{"formula": "Si3P4", "sg": "P31c", "xc": "PET-OMat-S (machine-learned potential)", "stiffness matrix element C44 [GPa]": 29.58, "ν_VRH": 0.267, "aggregate compressional wave velocity VP [km s⁻¹]": 6.772, "transverse wave speed cT in a polycrystalline solid [km s⁻¹]": 3.820, "Debye temperature (elastic) [K]": 461.4}
{"formula": "Ti2RuCu", "sg": "P4mm", "xc": "PBEsol", "ΔHf [eV atom⁻¹]": -0.20}
{"formula": "InO4Ta", "sg": "Cmc21", "xc": "PBE", "mass density [g cm⁻³]": 7.404, "average nearest-neighbor distance [Å]": 1.977, "length of lattice vector a [Å]": 3.656, "b-axis lattice constant [Å]": 16.66, "lattice parameter c [Å]": 5.299, "average of the 6 shortest interatomic distances from the In site [Å]": 2.287}
{"formula": "γ-O3W", "case": "+1% biaxial strain parallel to (001)", "xc": "PBEsol", "remark": "doubtful", "reciprocal of the direction-averaged inverse hole effective mass [m_e]": 1.738}
{"formula": "delta-Ga3Ni5", "case": "uniaxially strained by +1% along [001]", "xc": "PBEsol", "longest Ni–neighbour distance in the first coordination sphere [Å]": 2.637, "average lateral strain [%]": -0.358}
{"formula": "CdMg2O4Zn", "sg": "Cm", "xc": "PBE", "calculated band gap [eV]": 1.39}
{"formula": "B4Fe3Nd", "sg": "Pm", "xc": "PBE", "mass density [g cm⁻³]": 7.023, "average nearest-neighbor distance [Å]": 1.990, "length of lattice vector a [Å]": 4.192, "b-axis lattice constant [Å]": 3.047, "lattice parameter c [Å]": 6.573, "conventional unit cell angle β [deg]": 90.58}
{"formula": "C2P3Zr5", "sg": "R-3m", "xc": "LAK", "remark": "doubtful: it includes the strain energy of another functional's geometry", "ΔHf [eV atom⁻¹]": -1.16}
{"formula": "Zr3GeO8", "sg": "Pmmm", "xc": "r2SCAN+rVV10", "remark": "doubtful: it includes the strain energy of another functional's geometry", "ΔHf [eV atom⁻¹]": -3.24}
{"formula": "CCo2Ni", "sg": "I-42m", "xc": "PBE", "cell volume per atom [A^3/atom]": 9.0}
{"formula": "CGa", "sg": "P63/mmc", "xc": "PBE", "remark": "doubtful", "wavenumber of the lowest-lying optical phonon at the Brillouin zone centre (negative if imaginary) [cm-1]": -110.9}
{"formula": "Al11Ta2Ti3", "sg": "P4mm", "case": "uniaxially strained by +2.4% along [100]", "xc": "PBE", "DOS near EF (about ±0.4 eV) [states/eV per atom]": 0.417}
{"formula": "B8 BaO", "case": "uniaxially strained by -2.4% along [1-100]", "xc": "rigid-ion Morse (force field)", "strain energy [meV/atom]": 1.794, "uniaxial stress (+ tensile, − compressive) [GPa]": -1.088}
{"formula": "O5TiW", "sg": "Pmn21", "xc": "r2SCAN", "length of lattice vector a [Å]": 3.775, "b-axis lattice constant [Å]": 3.895, "lattice parameter c [Å]": 12.53, "mass density [g cm⁻³]": 5.619, "average nearest-neighbor distance [Å]": 1.795, "min. Ti–1NN distance [Å]": 1.684}
{"formula": "Cd6S5Se", "sg": "P3m1", "case": "+1.6% biaxial strain parallel to (10-10)", "xc": "optB88-vdW", "cell volume per atom [A^3/atom]": 27.1}
{"formula": "Au6Cs4S5", "sg": "P31m", "case": "ε = +1.5% along [0001], all other strain components zero", "xc": "PBEsol", "wavenumber of the lowest-lying optical phonon at the Brillouin zone centre (negative if imaginary) [cm-1]": 20.25, "⟨ε∞⟩": 4.529, "zero-frequency electronic refractive index (directional average)": 2.128, "birefringence Δn (ne − no)": -0.284}
{"formula": "ScVZn2", "sg": "P4/mmm", "case": "spins alternating (110) planes", "xc": "LDA", "magnetic moment [μB/atom]": 0.00}
{"formula": "C5Ge2Si5", "sg": "Cm", "case": "+2.25% shear, axes [010] and [100]", "xc": "GFN1-xTB (tight binding)", "DOS near EF (about ±0.4 eV) [states/eV per atom]": 0.169}
{"formula": "Zn3TeO6", "sg": "R3", "case": "-3.6% biaxial strain in the (0001) plane, other dimensions held", "xc": "PBEsol", "reciprocal of the direction-averaged inverse hole effective mass [m_e]": 1.708, "average in-plane stress (σxx + σyy)/2 (tensile > 0) [GPa]": -18.62}
{"formula": "CdO3Se", "sg": "Pnma", "xc": "PBEsol", "length of lattice vector a [Å]": 6.282, "b-axis lattice constant [Å]": 8.086, "lattice parameter c [Å]": 5.327, "mass density [g cm⁻³]": 5.876, "average nearest-neighbor distance [Å]": 1.843, "min. Se–1NN distance [Å]": 1.727, "observed": "a = 6.277, b = 8.085, c = 5.294 Å (298 K, diffraction, on the paper's own axes)"}
{"formula": "Pb2RuTaO6", "sg": "Pmm2", "xc": "rev-vdW-DF2", "DOS near EF (about ±0.2 eV) [states/eV per atom]": 0.308, "spin polarization near EF [%]": -45.31, "largest on-site spin moment [Bohr magnetons]": 0.687}
{"formula": "CdHgTe4Zn2", "sg": "I-4", "case": "ε = +2.25% along [110], all other strain components zero", "xc": "PBEsol", "calculated band gap [eV]": 0.37}
{"formula": "2H delafossite CuInO2", "xc": "PBE0", "calculated band gap [eV]": 2.48}
{"formula": "Ag2Cu3Al3", "sg": "P-6m2", "xc": "SevenNet-l3i5 (machine-learned potential)", "wavenumber of the lowest-lying optical phonon at the Brillouin zone centre (negative if imaginary) [cm-1]": -110.4}